DFT results

TPSS gives rhombohedral CMoSiTi (space group R3m, no. 160) (at p = 1.5 GPa) a density of electronic states g(E) within roughly 0.2 eV on either side of the Fermi level of 0.764 states/eV per atom and a mean Fermi speed of 3.441 10⁵ m/s.
In the lab, CoGa5U (P4/mmm) shows a band gap of 0 eV (a metal, no gap). MS-B86bl gives tetragonal CoGa5U (space group P4/mmm, no. 123) a calculated energy gap of 0.00 eV.
mTASK predicts that tetragonal Co2LuNi (space group P4/mmm, no. 123) has a calculated energy gap of 0.00 eV.
PET-OMat-S (machine-learned potential) gives monoclinic CoMoSe4 (space group P2/c, no. 13) an atomic volume of 18.7 Å^3/atom.
Experimentally, Ba2LaBiO6 (C2/m) has a band gap of 1.6 eV (optical absorption). r²SCAN gives Ba2LaBiO6 (space group R-3) a calculated lowest direct band-gap energy E_dir of 2.732 eV.
PET-OMat-S (machine-learned potential) gives orthorhombic Ba2CuPd3Zn4 (space group C222, no. 21) (remark: without LO-TO splitting) a maximum zone-center phonon frequency (no LO-TO splitting) of 181 cm^-1.
optB88-vdW gives LuPt3Ge (space group P4mm) an E_form of -0.87 eV/atom.
DD-PBE0 gives monoclinic barium acetylide (space group C2/m, no. 12) a calculated energy gap of 4.32 eV.
GGA-PBEsol gives monoclinic B2Cu2S3Se (space group Pc, no. 7) an atomic volume of 14.5 Å^3/atom.
GGA-PBEsol gives Cd3GeO (space group Pm-3m) a density of electronic states g(E) within roughly 0.2 eV on either side of the Fermi level of 0.357 states/eV per atom, a c11 of 103.6 GPa, a c12 of 65.97 GPa and a c44 of -4.11 GPa.
GGA-PBEsol predicts that tetragonal AuBr4Cl2Cs2Cu (space group I4/mmm, no. 139) has a harmonic average of the effective mass of holes over crystal directions of 0.269 mₑ.
SevenNet-l3i5 (machine-learned potential) predicts that m-Nb12O29 (under biaxial strain of -0.8% in the (100) plane) has a strain energy E_s of 1.370 meV atom⁻¹ and a mean in-plane stress (negative in compression) of -1.872 GPa.
r²SCAN gives BeCdHgTe3 (space group Cm) an incompressibility of 45 GPa.
LDA gives HgGaCl4 (space group P-1) (+1.2% uniaxial strain along [100]) a calculated lowest direct band-gap energy E_dir of 2.675 eV.
MACE-MPA-0 (machine-learned potential) gives Y3Pd2Al7 (space group R-3m) (+2% uniaxial strain along [0001]) an atomic volume of 19.2 Å^3/atom.
Experimentally, Al2O3 (phase not stated) has a refractive index of 1.77 (approximate). GGA-PBEsol predicts that Al2O3 (space group Pna21) has a photon energy at which the absorption coefficient reaches 10 μm⁻¹ of 6.425 eV, a reflectance (589 nm) of 8.467 %, an index of refraction at 589 nm of 1.821, an Im(ñ) at 589 nm of 0.000, an index of refraction at 193 nm of 2.101 and an Im(ñ) at 193 nm of 0.152.